When Ta2NbC2N in Cm is calculated with PBEsol, the V/N is 11.1 Å3/atom.

When Sc₆CoPtCu₄ in C2/m is calculated with r2SCAN, the V/N is 16.8 Å3/atom.

We ran r2SCAN on Sr₆ZrO₈ in Fm3̄m (under 6 GPa pressure) and found that its V/N is 16.5 Å3/atom.

We ran CHGNet 0.3.0 (machine-learned potential) on Pb₂SnSTe₂ in P3m1 (under 6 GPa pressure) and found that its V/N is 28.0 Å3/atom.

When Mg₂PH in R3̄m is calculated with r2SCAN, the V/N is 20.3 Å3/atom.

When Zr2FeHg in P4/mmm is calculated with HSE06 (remark: doubtful: it relaxed to a cell whose proportions differ from the given one's by over 8%), the V/N is 19.6 Å3/atom.

We ran PBEsol on B1 zinc monoxide and found that its V/N is 9.8 Å3/atom. Experimentally, ZnO (P63mc) has a volume of 11.90 Å³/atom (293 K, diffraction).

We ran LDA on Ga₂Al₃As₅ in Cm and found that its V/N is 22.3 Å3/atom.

We ran r2SCAN on Nb₂VZn in P4/mmm and found that its V/N is 15.8 Å3/atom.

We ran AM05 on Ba₂IrZnN in P4/mmm (ε_[110] = +2%, uniaxial) and found that its V/N is 24.7 Å3/atom.

When MgHg2Zn2Se5 in I-4m2 is calculated with rVV10, the V/N is 27.1 Å3/atom.

We ran MACE-MPA-0 (machine-learned potential) on Li₂TaNbO₆ in Imm2 and found that its V/N is 12.9 Å3/atom.